First-principles data

According to PBEsol, SrMnSb2 (space group P4/nmm) has a magnetic moment of 0.00 μB/atom.
According to EAM (force field), TiMoCo6 (space group P-6m2) (at 16 GPa) has a volume of 11.4 Å³/atom.
According to r²SCAN+SOC, PtTe (space group P63/mmc) has a theoretical band gap of 0.00 eV. As measured, PtTe (R-3m) has a band gap of 0 eV (a metal, no gap).
At the B3PW91 level, C12H12N2Te2 (space group P-1) (at 3 GPa) shows a theoretical band gap of 2.37 eV.
At the HSE06 level, Au7In2Ga2 (space group C2/m) (-1% biaxial strain in the (001) plane) shows a theoretical band gap of 0.00 eV.
According to EAM (force field), Ti2CuAl (space group Pmmm) (-1.5% biaxial strain in the (001) plane) (remark: doubtful: it relaxed to a cell whose proportions differ from the given one's by over 8%) has an energy relative to the unstrained cell of 2.883 meV/atom and a mean in-plane stress, positive in tension of -1.859 GPa.
According to optB88-vdW, C8H6N2S6 (space group P21/c) (at 1.5 GPa) has a theoretical band gap of 0.39 eV.
According to HSE06, TlI-type SnS (+2% biaxial strain in the (001) plane) has a theoretical band gap of 0.73 eV. Measurements on unstrained SnS (Pnma) find a band gap of 1.1 eV.